Simulation summary

PW91 gives Ba₄Bi₃ (space group I4̄3d) (-1.5% equibiaxial strain in (111)) (remark: doubtful) a D(E) averaged from about 0.4 eV below to about 0.4 eV above E_F of 0.602 states/eV per atom.
PBE+D3 predicts that rock-salt SrS (space group Fm-3m) (+3.6% biaxial strain in the (110) plane, other dimensions held) has an E_strained − E_unstrained of 24.21 meV per atom and a mean biaxial stress (tension positive) of 3.604 GPa.
revTPSS gives rocksalt SnTe an atomic volume of 31.6 Å^3/atom. In experiments on it, the volume is 31.55 Å³/atom (diffraction).
GLLB-SC predicts that AlPO₄ (space group I4̄) (-1.2% [110] uniaxial strain) has a calculated energy band gap of 10.28 eV. Experiment gives unstrained AlPO4 (phase not stated) an optical gap of 8.1 eV.